Crystal	Space group	Theory	Remark	Calculated band gap E_g [eV]	measured
Ruddlesden–Popper K2La2Ti3O10	-	HSE06	-	3.58	band gap 3.4 eV
Li3PS4	Pmn21	DD-r2SCANH	-	4.90	-
KAlSe2	I-42d	r2SCAN+rVV10	-	3.32	-
intermetallic SrIr2PtIn4	P4/mmm	r2SCAN	-	0.00	-
Rb2CuAuBr6 (rubidium copper gold bromide)	C2/m	HSEsol	-	1.28	-
MgMn4BeAs4 (magnesium manganese beryllium arsenide)	P-4m2	r2SCAN	-	0.33	-
CaPbV2O6 (calcium lead vanadium oxide)	I4mm	r2SCAN	-	0.89	-
neodymium oxysulfide	P-3m1	HSE06	4f levels left out	3.93	band gap 4.28 eV (optical band gap)
sodium niobate	Fddd	HSE06	-	5.11	NaNbO3 (Pbcm): band gap 3.4 eV (approximate typical value)
SrTa2O6	Pnma	HSE06	-	4.84	band gap 4.4 eV (powder, diffuse-reflection absorption spectroscopy)
chalcopyrite MgSnP2	-	HSE06	-	2.10	-
Cs2BiAlO4	Pmn21	HSE06	-	3.95	-